Compound	Symmetry	measured	Theory	Mean atomic volume [Å³ per atom]
CaAg2Ge2	Fmmm	CaAg2Ge2 (I4/mmm): volume 20.49 Å³/atom (diffraction)	PBEsol	20